DFT results

| Crystal | Symmetry | Case | Functional | V/N [Å³ per atom] | experiment |
|---|---|---|---|---|---|
| NbVO₄ (niobium vanadium oxide) | P6̄m2 | - | PBE+D3(BJ) | 11 | - |
| ordered GaSe₀.₇₅S₀.₂₅ | P6̄m2 | - | PBE+D3(BJ) | 24 | - |
| NiAl | C2/m | - | EAM (force field) | 12 | NiAl (Pm-3m): volume = 11.96 Å³/atom (diffraction) |
| Y2CoGa8 | P4/mmm | +1% uniaxial strain along [001] | MACE-MPA-0 (machine-learned potential) | 18 | - |
| Cr3 Ge1 O8 | Pmmm | - | PET-OMat-S (machine-learned potential) | 10 | - |
| Al4 Ge1 Mg1 N6 | Cm | - | DFT-PBEsol | 11 | - |
| HfGeSi2O8 | Imm2 | at 20 GPa | SevenNet-l3i5 (machine-learned potential) | 9 | - |
| CdCuS₂ (cadmium copper sulfide) | R3m | - | DFT-PBEsol | 21 | - |
| C1 N1 Ti2 | R3̄m | under 10 GPa | rev-vdW-DF2 | 9 | - |
| HfV2TiSi8 | Cm | - | DFT-r2SCAN | 14 | - |
| ordered Cd₀.₇₅Zn₀.₂₅Se | P4̄3m | - | DFT-PBE | 28 | - |
| As3 Ga2 In2 P1 | R3m | - | PET-OMat-S (machine-learned potential) | 26 | - |
| Al6PAs2Sb3 | P3m1 | +2.25% biaxial strain in the (0001) plane | PET-OMat-S (machine-learned potential) | 27 | - |
| AsTe | P63/mmc | started as wurtzite | DFT-PBEsol | 31 | - |
| As1 La1 O4 | I4₁/amd | under 16 GPa | DFT (LDA) | 13 | - |
| Al1 As2 Ga3 N2 | P3m1 | - | PET-OMat-S (machine-learned potential) | 17 | - |